Computed values

SevenNet-l3i5 (machine-learned potential) predicts that LuInSc2Tl4Se8 (C2/m) (at 1 GPa) has a volume of 26.9 Å³ per atom.
MS-B86bl predicts that orthorhombic InRe5 (Cmmm) has a volume of 15.3 Å³ per atom.
WC predicts that Sr2CuO2I (R-3m) has a volume of 23.4 Å³ per atom.
r2SCAN gives tetragonal CuRhFe (P4/nmm) a density of states within about 0.2 eV of the Fermi level of 0.918 states/eV per atom, a spin polarisation near the Fermi level of -19.23 % and a largest spin moment on one atom of 2.953 μB.
mBEEF predicts that KAlSnPbO6 (R3) has a formation energy of -1.85 eV per atom.
Experiment gives SiS (phase not stated) a density of 1.85 g/cm³. rVV10 predicts that monoclinic SiS (C2/m) has a density of 2.101 g/cm³, a mean distance to the nearest neighbour of 2.185 Å, a lattice constant a of 4.677 Å, a lattice constant b of 11.44 Å, a lattice constant c of 3.980 Å and a β of the conventional cell of 116.7 °.
LDA (VWN) gives Sb2O3 (P21/m) (at 6 GPa) (remark: doubtful) a hole mass (harmonic mean over directions) of 0.915 m_e.
PBEsol gives Zr3PdNi3P4 (Pm) a density of states within about 0.4 eV of the Fermi level of 0.367 states/eV per atom.
PBEsol gives tetragonal Pd2Co (I4/mmm) (remark: without LO-TO splitting) a highest zone-center phonon of 248 cm⁻¹.
Measurements on C7H4BrNO (P21) find a volume of 11.71 Å³/atom (100 K, diffraction). r2SCAN+D3(BJ) predicts that monoclinic C7H4BrNO (P21) has a volume of 11.5 Å³ per atom.
r2SCAN gives rhombohedral Pd8PtLa3 (R-3m) an elastic constant C33 of 196.8 GPa, an elastic constant C44 of 29.60 GPa, a Poisson's ratio (Hill average) of 0.369, a longitudinal speed of sound in a polycrystal of 4.121 km/s, a transverse speed of sound in a polycrystal of 1.879 km/s and an elastic Debye temperature of 235.4 K.
MS0 gives triclinic C14H14N4O6 (P-1) (at 2 gigapascals) an electron effective mass of 3.54 electron masses.
SevenNet-0 (machine-learned potential) predicts that MgNb2C (R3m) has a volume of 16.0 Å³ per atom.
rSCAN predicts that tetragonal Co2RuTa (P4/mmm) has a density of states within about 0.2 eV of the Fermi level of 0.948 states/eV per atom and a mean Fermi velocity of 3.412 10⁵ m/s.
MACE-MPA-0 (machine-learned potential) gives tetragonal AgLa5S8 (I-4) (-0.8% (100) biaxial strain) a volume of 23.5 Å³ per atom.
PBEsol gives orthorhombic AgCo7 (Fmm2) (+1% (001) biaxial strain) a volume of 11.3 Å³ per atom.
PBEsol predicts that cubic Ni7Ta (Fm-3m) has a volume of 11.2 Å³ per atom.
MACE-MPA-0+D3(BJ) (machine-learned potential) gives triclinic C4H20B4Cl2N2O6 (P-1) (at 2 gigapascals) a volume of 8.9 Å³ per atom.
In the lab, SeO3 (P-421c) shows a volume of 15.32 Å³/atom (diffraction). PBEsol gives hexagonal SeO3 (P6322) a volume of 9.3 Å³ per atom.
r2SCAN predicts that orthorhombic HfNbB2 (Amm2) has a density of states within about 0.2 eV of the Fermi level of 0.321 states/eV per atom and a mean Fermi velocity of 5.540 10⁵ m/s.
HSE06 predicts that tetragonal ZrSrN2 (I-42d) (at 1.5 gigapascals) has an electron effective mass of 0.53 electron masses.
PBEsol gives rhombohedral GaCrB2O6 (R-3) a formation energy of -2.23 eV per atom.
SevenNet-0 (machine-learned potential) gives monoclinic AlPd3WMo2Ge2 (Pm) a bulk modulus of 159 GPa.
r2SCAN+rVV10 predicts that trigonal GaSnAgF6 (P3) has a volume of 13.0 Å³ per atom.
PBEsol gives MoWAl2Co4 (Amm2) a density of 9.659 g/cm³, a mean distance to the nearest neighbour of 2.441 Å, a lattice constant a of 4.108 Å, a lattice constant b of 5.241 Å, a lattice constant c of 9.096 Å and a mean distance from the Al site to its 12 nearest neighbours of 2.601 Å.
MS-B86bl predicts that cubic Ru7Ta (Fm-3m) has a density of states within about 0.2 eV of the Fermi level of 0.925 states/eV per atom.
r2SCAN gives triclinic GaAlCs2C4O12 (P-1) a lattice constant a of 4.753 Å, a lattice constant b of 7.375 Å, a lattice constant c of 8.242 Å, a density of 3.729 g/cm³, a mean distance to the nearest neighbour of 1.524 Å and a shortest distance from Cs to its first shell of neighbours of 2.992 Å.
r2SCAN gives monoclinic BiSrO3 (P21/c) an electron effective mass of 0.37 electron masses.
r2SCAN gives monoclinic In6AgCuNi4 (P2/m) (+0.8% axial strain in the [100] direction) a longest distance from In to its first shell of neighbours of 3.216 Å and a mean transverse strain of -0.228 %.
PBEsol predicts that trigonal TaSn2Sc3Ca3O14 (P321) (at 3 gigapascals) has a hole mass (harmonic mean over directions) of 1.677 m_e.
LDA predicts that monoclinic CoU2S5 (C2/c) (+4.5% (001) biaxial strain) has a magnetic moment of 0.47 μB per atom.
PBEsol predicts that YRu2BP (Cmcm) has a bulk modulus of 200 GPa.